| Crystal | Symmetry | Case | Theory | Mean atomic volume [A^3/atom] | expt. |
|---|---|---|---|---|---|
| AlAg | P-6m2 | 3 + 3 superlattice | EAM (force field) | 17 | AlAg (R-3m): volume 17.18 Å³/atom (diffraction) |